Calculated properties

formula; space group; theory; result; observed
TiPd4Zn2In; P4/mmm; DFT (r2SCAN); "unscreened plasma energy of the conduction electrons 4.91 eV; minimum unscreened plasma energy over polarizations 3.76 eV; lowest plasmon excitation energy 12.16 eV; solar absorptance αs (opaque) 42 %; light transmittance τv of a 10 nm layer 21 %; bandwidth of hyperbolic dispersion 0.00 eV"; -
KCe₂Se₄; No. 74; r²SCAN+rVV10; DOS at the Fermi level 1.52 per eV per atom; -
ScNb₆Sn₆; No. 191; DFT (r2SCAN); "modulus of rigidity (G) 77.7 GPa; Young's modulus E 192 GPa; ν 0.24; ρ 7.92 g cm⁻³; K 121 GPa; elastic anisotropy index Aᵁ 0.05"; -
SrGa₂Al₃; No. 12; DFT (r2SCAN); "PDOS(EF) of strontium 4d orbitals per eV per atom of Sr 0.35; PDOS(EF) of gallium 4s orbitals per eV per atom of Ga 0.055; PDOS(EF) of gallium 4p orbitals per eV per atom of Ga 0.30; PDOS(EF) of aluminum 3p orbitals per eV per atom of Al 0.22"; -
Nb₂PtSe₂S₄; No. 12; hybrid DFT (HSE06); calculated VBM–CBM gap 0.00 eV; -
NaAlMo₂O₈; No. 15; hybrid DFT (HSE06); "calculated lowest direct bandgap 5.43 eV; calculated band gap in the presence of spin-orbit coupling 5.32 eV"; optical gap = 4.5 eV (monoclinic, ceramic, diffuse reflectance)
Sc4CoPt3; I4/mmm; DFT (r2SCAN); calculated VBM–CBM gap 0.00 eV; -
C₄H₁₀O₂SSn; No. 62; r²SCAN+rVV10 shifted to the HSE06 gap; "absorption threshold for vertical transitions at α = 1 μm⁻¹ 5.29 eV; calculated absorption edge offset above Eg 0.07 eV; absorption threshold for vertical transitions at α = 10 μm⁻¹ 6.03 eV; optical absorption coefficient for vertical transitions at a wavelength of 589 nm 0.00 per μm; ideal solar conversion efficiency of a 0.5 micron thick PV cell without phonon-assisted absorption 0.0 %"; -
FeNi2Cu; R-3m; DFT (r2SCAN); cell volume per atom 11.1 A^3/atom; -
Bi₆CoO₈(SO₄)₂; No. 5; r²SCAN+U; mean Co spin moment together with the spin it induces in its surroundings 3 μ_B; -
La2Pd3Ag6; P-62m; DFT (r2SCAN); "interband ε2 at 3 eV 11; interband ε2 at 5 eV 5.5"; -
LaVFe₁₁; No. 44; DFT (r2SCAN); total magnetic moment per atom 1.94 μB per atom; -
USnCl6; P-31c; r²SCAN+U; "ab-plane effective electron mass 13 mₑ; conduction-band effective mass along c 8.0 mₑ"; -
Ba₂Pd₆BiAs; No. 166; DFT (r2SCAN); enthalpy of formation -0.61 eV per atom; -
Zr2Ta3Ru; P63/mmc; DFT (r2SCAN); "number of electrons in occupied 4d states per Zr atom 3.0; mean energy of the filled zirconium 4d states measured from the Fermi level -1.43 eV; number of electrons in occupied 5d states per Ta atom 4.0; mean energy of the filled tantalum 5d states measured from the Fermi level -1.87 eV; number of electrons in occupied 4d states per Ru atom 7.3; mean energy of the filled ruthenium 4d states measured from the Fermi level -2.84 eV"; -
AgCrS2; P63/mmc; DFT (r2SCAN); cell volume per atom 19.6 A^3/atom; AgCrS2 (R3m): volume = 18.11 Å³/atom (diffraction)